DFT (PBEsol) predicts that a phosphorus substitutional on sulfur (PS) in LiAuS2 [C2/m, no. 12] (12.5% P) (remark: doubtful: the moment doesn't fit the electron count, so bands are partly filled on this k-mesh) has a theoretical gap between filled and empty levels of 0.000 eV.
DFT-LDA gives a sheet of HfSnPtS6 [P312] (2 layers) a theoretical band gap of 1.41 eV.
PBEsol+DMFT predicts that MgCoAs [Pnma] has a largest lasting moment of a d shell in the paramagnet of 0.229 μB, a largest instantaneous moment of a d shell of 1.370 μB and a mass enhancement of the quasiparticles of 1.421.
HSEsol predicts that the ordered Mg0.2Cd0.4Hg0.4S (1 0 0) surface [Imm2, no. 44] (6.2 Å film) has a theoretical band gap of 1.94 eV.
DFT-LDA gives the (11-20) surface of Cd3S2Te [P3m1] (10.7 Å film) a theoretical band gap of 0.98 eV.
r2SCAN meta-GGA predicts that the (100) surface of HfCo4As2 [P42/mnm] (3.5 Å film) (remark: doubtful) has a surface energy of 1.67 J/m².
SevenNet-0 (machine-learned potential) gives AgCuF6 [R-3] an elastic constant C44 of 22.49 GPa, a Poisson's ratio (Hill average) of 0.228, a longitudinal speed of sound in a polycrystal of 3.057 km/s, a transverse speed of sound in a polycrystal of 1.815 km/s and an elastic Debye temperature of 243.9 K.
DFT (PBEsol) gives a niobium substitutional on tantalum (NbTa) in TiTa2B4 [Immm, no. 71] (1 in 10) a density of states within about 0.4 eV of the Fermi level of 0.191 states/eV per atom.
r2SCAN meta-GGA predicts that LiNbO3-type MgTiO3 has a hole mass (harmonic mean over directions) of 1.927 m_e and a median energy of the optical transitions of 6.979 eV.
MACE-MPA-0 (machine-learned potential) predicts that Ti6V2CN3 [Cm] has a shear modulus (Hill average) of 94.94 GPa, a Young's modulus (Hill average) of 242.1 GPa and a Poisson's ratio (Hill average) of 0.275.
WC gives ordered AgGa2AsSe0.5S1.5 [C2, no. 5] (remark: doubtful: it includes the strain energy of another functional's geometry) an energy of mixing from AgGa2AsSe2 and AgGa2AsS2 in the I-4m2 structure of -0.628 meV/atom.
DFT (PBEsol) predicts that RhGaSb [F-43m, no. 216] has a formation energy of -0.44 eV per atom.
r²SCAN+D3(BJ) predicts that TaW3S4Se4 [Pmm2, no. 25] has a lattice constant a of 3.274 Å, a lattice constant b of 12.68 Å and a lattice constant c of 5.671 Å.
r2SCAN meta-GGA predicts that CaMnNiP2 [I-4m2] (remark: doubtful: it relaxed to a cell whose proportions differ from the given one's by over 8%) has a lowest optical phonon at the zone centre (negative if imaginary) of 148.4 cm⁻¹.
r2SCAN meta-GGA gives the Nb8Pt (1 1 0) surface [I4/mmm, no. 139] (13.7 Å film) a work function of 4.52 eV.
r2SCAN meta-GGA gives SrAu2SnS4 [I222, no. 23] a volume of 25.8 Å³ per atom.
DFT-LDA gives Se substituting for S in a sheet of ZrS2 (3.12% Se) a theoretical widest gap near the Fermi level of 1.046 eV and a theoretical gap between filled and empty levels of 1.046 eV.
HSE06 hybrid DFT predicts that Ru substituting for V in CV2 [P-3m1] (1 in 18) (remark: doubtful: the average over energy may be far from the value at the Fermi level itself, and can even change the other way) has a density of states within about 0.4 eV of the Fermi level of 0.394 states/eV per atom.
DFT (PBEsol) gives neutral silver on the zinc site (AgZn) in LaAg8Zn4 [C2/m, no. 12] (26-atom cell) a density of states within about 0.4 eV of the Fermi level of 0.409 states/eV per atom.
r2SCAN meta-GGA gives Ni4AgAuSn8 [C2/m] a density of 8.925 g/cm³, a mean distance to the nearest neighbour of 2.637 Å, a lattice constant a of 17.94 Å, a lattice constant b of 4.244 Å, a lattice constant c of 7.346 Å and a β of the conventional cell of 97.81 °.
r2SCAN meta-GGA gives a bismuth substitutional on tantalum (BiTa) in wolframite-type GaTaO4 (1 in 8) a lattice constant a of 4.611 Å, a lattice constant b of 5.589 Å, a lattice constant c of 4.983 Å, a mean distance from the doped site to its 6 nearest neighbours of 2.096 Å and a change in volume per atom of 0.964 %.
HSE06 hybrid DFT gives Ba3CrO5 [I4/mcm, no. 140] a theoretical widest gap near the Fermi level of 2.882 eV, a theoretical gap between filled and empty levels of 2.882 eV and a largest spin moment on one atom of 1.622 μB.
SOGGA gives the U2Pd2In (1 0 0) surface [P4/mbm, no. 127] (7.5 Å film) a density of states within about 0.2 eV of the Fermi level of 1.866 states/eV per atom, a spin polarisation near the Fermi level of 9.50 % and a largest spin moment on one atom of 0.317 μB.
HSEsol gives the LaAg2Si2 (1 0 0) surface [I4/mmm, no. 139] (4.3 Å film) a theoretical band gap of 0.00 eV.
DFT (PBEsol) predicts that CoAl2TeO8 [Cmmm] has a volume of 9.5 Å³ per atom.
In experiments on FeAl (Pm-3m), the ordered moment is 0 μB (for Fe). DFT-LDA gives B2 FeAl a density of states within about 0.4 eV of the Fermi level of 1.238 states/eV per atom, a spin polarisation near the Fermi level of -48.33 % and a largest spin moment on one atom of 0.660 μB.
DFT (PBEsol) predicts that Ge substituting for Al (next to 6 Al, 1 Co, 1 Cu and 3 Rh) in RhCoCu2Al6 [P3m1] (1 in 18) has a lattice constant a of 4.066 Å, a lattice constant c of 10.03 Å, a mean distance from the doped site to its 11 nearest neighbours of 2.739 Å and a change in volume per atom of -0.177 %.
rev-vdW-DF2 predicts that the SrCu2Se2 (11-20) surface [P-3m1, no. 164] (10.3 Å film) (remark: doubtful: it includes the strain energy of another functional's geometry) has a surface energy of 0.54 J/m².
r2SCAN meta-GGA predicts that the V2WB6 (10-10) surface [P6/mmm, no. 191] (4.5 Å film) has a mean distance to the nearest neighbour of 1.918 Å, a distance between the film's outermost nuclei of 3.092 Å and a shortest distance between two atoms of 1.732 Å.
HSE06 hybrid DFT gives neutral phosphorus on the aluminum site (PAl) (site 2 of 2) in ordered In0.2Al0.8P0.4As0.6 [I-4m2, no. 119] (30-atom cell) a theoretical widest gap near the Fermi level of 0.711 eV and a theoretical gap between filled and empty levels of 0.452 eV.
HSE06 hybrid DFT gives ScMnAsO [P4/nmm, no. 129] a density of states within about 0.4 eV of the Fermi level of 0.188 states/eV per atom, a spin polarisation near the Fermi level of -6.28 % and a largest spin moment on one atom of 4.181 μB.
r2SCAN meta-GGA gives neutral antimony on the arsenic site (SbAs) (site 3 of 3) in In4Ga2As3Sb3 [Pm, no. 6] (24-atom cell, from the pure elements) a formation energy of 0.26 eV.